With DFT (PBEsol), we obtain for CNNbTa (space group Pm) (+3% uniaxial strain along [100], other dimensions held) a theoretical VBM–CBM gap of 0.00 eV. Calculations on FInO (space group Fddd) (+1.5% biaxial strain in the (010) plane) with HSE06@PBE yield a theoretical direct band gap of 2.687 eV. With PW91, we obtain for InGaS2 (space group P4/mmm) (remark: doubtful) an avg. Fermi velocity vF of 7.556 10⁵ m/s. Calculations on MgO3Zn2 (space group Cm) (-1.2% biaxial strain in the (100) plane) with SevenNet-0 (machine-learned potential) yield an elastic strain energy of 1.954 meV atom⁻¹ and an average in-plane normal stress (+ tensile, − compressive) of -2.115 GPa. Calculations on Al5NiTi2 (space group P2) (at 16 GPa) with DFT (PBEsol) yield a mean atomic volume of 13.4 Å³ per atom. With DFT (PBEsol), we obtain for Fe2P-type BaCl2 (-1% uniaxial strain along [0001]) a lattice parameter along the a axis of 8.043 Å, a lattice parameter c of 4.556 Å, a theoretical density of 4.064 g/cm^3, a mean NN distance of 3.128 Å, a distance from barium to the closest atom in its first coordination shell of 3.034 Å and a maximum first-shell bond length around barium of 3.332 Å. In the lab, unstrained BaCl2 (hexagonal, P-62m) shows a = 8.113, c = 4.675 Å. In the lab, unstrained BaCl2 (α, monoclinic) shows a density of 3.856 g/cm³ (297 K). Calculations on Co3NiRuSi10 (space group Cm) (at 12 GPa) with DFT-LDA yield a near-Fermi-level density of states (DOS, window half-width ≈ 0.4 eV) of 0.321 states/eV per atom. Calculations on O4SiZr (space group F-43m) with DFT (PBEsol) yield a theoretical VBM–CBM gap of 5.00 eV. In experiments on O4SiZr (phase not stated), the band gap is 6.5 eV. With PBE+D3(BJ), we obtain for WZ InP (-1% biaxial strain in the (0001) plane) a minimum optical phonon frequency ω_min at the Γ point (imaginary modes negative) of 46.76 1/cm. Calculations on Mg3Cu5 (space group C222) (+2% uniaxial strain along [001]) with PET-MAD-S 1.6 (machine-learned potential) yield a mean atomic volume of 14.1 Å³ per atom. With DFT (r2SCAN), we obtain for matlockite-type BaFI (space group P4/nmm) (-2.25% uniaxial strain along [110]) (remark: doubtful: it relaxed to a cell whose proportions differ from the given one's by over 8%) a conduction-band effective mass of 0.48 m_0. Calculations on PbSSeSn (space group R3m) (+1% biaxial strain in the (0001) plane) with DFT (PBEsol) yield a lattice strain Δd/d0 of the (0001) planes of -1.089 %. Calculations on Cl8CsRb (space group Pc) (-0.75% biaxial strain in the (100) plane) with MACE-MPA-0 (machine-learned potential) yield a mean atomic volume of 34.9 Å³ per atom. Calculations on CuIr (space group R-3m) with PET-OMat-S (machine-learned potential) yield a G_Hill of 93.09 GPa, a polycrystalline Young's modulus (Hill) of 245.7 GPa, an elastic stiffness constant C11 of 423.5 GPa, an elastic stiffness constant C12 of 176.8 GPa, an elastic stiffness constant C13 of 134.1 GPa and an elastic stiffness constant C33 of 333.3 GPa. With rev-vdW-DF2, we obtain for Cr3O12W (space group Pm) (+2.4% biaxial strain in the (001) plane) a mean atomic volume of 12.2 Å³ per atom. Calculations on Mo2Si8TaW (space group Cmm2) (at 1.5 GPa) with DFT (PBEsol) yield a theoretical VBM–CBM gap of 0.00 eV. Calculations on NbO6Sr2Zr (space group P4/mmm) with PBE+U yield a minimum optical phonon frequency ω_min at the Γ point (imaginary modes negative) of 27.21 1/cm. With MACE-MPA-0 (machine-learned potential), we obtain for N6Nb4TiV (space group P3m1) a mean atomic volume of 10.4 Å³ per atom. With MACE-MPA-0 (machine-learned potential), we obtain for CoFe2Ni (space group P4/mmm) a minimum optical phonon frequency ω_min at the Γ point (imaginary modes negative) of 137.2 1/cm. With SevenNet-l3i5 (machine-learned potential), we obtain for Sr2TiRuO6 (space group P4/mmm) (+3% uniaxial strain along [100], other dimensions held) an elastic strain energy of 8.927 meV atom⁻¹ and a uniaxial normal stress (compression negative) of 7.515 GPa. Calculations on Ge2NiPt (space group Pmn21) (+5.4% shear strain between [010] and [001]) with DFT (PBEsol) yield a near-Fermi-level density of states (DOS, window half-width ≈ 0.2 eV) of 0.303 states/eV per atom, an elastic strain energy of 13.16 meV atom⁻¹ and a shear component of the stress tensor of 5.265 GPa. Calculations on Pt (space group Fm-3m) with DFT (PBE) yield a mean atomic volume of 15.6 Å³ per atom. As measured, it has a volume of 15.09 Å³/atom (diffraction). With PET-OMAD-S+D3(BJ) (machine-learned potential), we obtain for Sc2SeTe2 (space group R3m) (remark: without LO-TO splitting) a highest phonon wavenumber at q = 0 (without LO–TO splitting) of 278 1/cm. With hybrid DFT (HSE06), we obtain for AsLaLi3P (space group P3m1) a theoretical direct band gap of 1.363 eV. With DFT (PBE), we obtain for ZrSi3C2Ge2 (space group Amm2) (remark: doubtful: it includes the strain energy of another functional's geometry) a formation energy from the elements of 0.18 eV atom⁻¹. Calculations on In4GaAl2P7 (space group R3m) (-3% uniaxial strain along [0001], other dimensions held) with DFT (PBEsol) yield a theoretical VBM–CBM gap of 0.88 eV. With vdW-DF-C09, we obtain for Zr4Al2CN (space group P-3m1) a near-Fermi-level density of states (DOS, window half-width ≈ 0.2 eV) of 0.398 states/eV per atom. With MACE-MPA-0 (machine-learned potential), we obtain for BAlSb2 (space group P-4m2) (+1.2% uniaxial strain along [110]) a mean atomic volume of 23.8 Å³ per atom. Calculations on HfO6Pb2Ti (space group Fm-3m) (+1.5% biaxial strain in the (001) plane) with DFT (PBE) yield a theoretical direct band gap of 2.337 eV. With PBE0@PBE, we obtain for AlBN2 (space group P3m1) a theoretical VBM–CBM gap of 6.17 eV. Calculations on AlBiS3 (space group P21/m) with PBE0@PBE yield a theoretical VBM–CBM gap of 2.76 eV. With DFT (PBE), we obtain for CdZnSn2Sb4 (space group C2) a mean atomic volume of 34.4 Å³ per atom.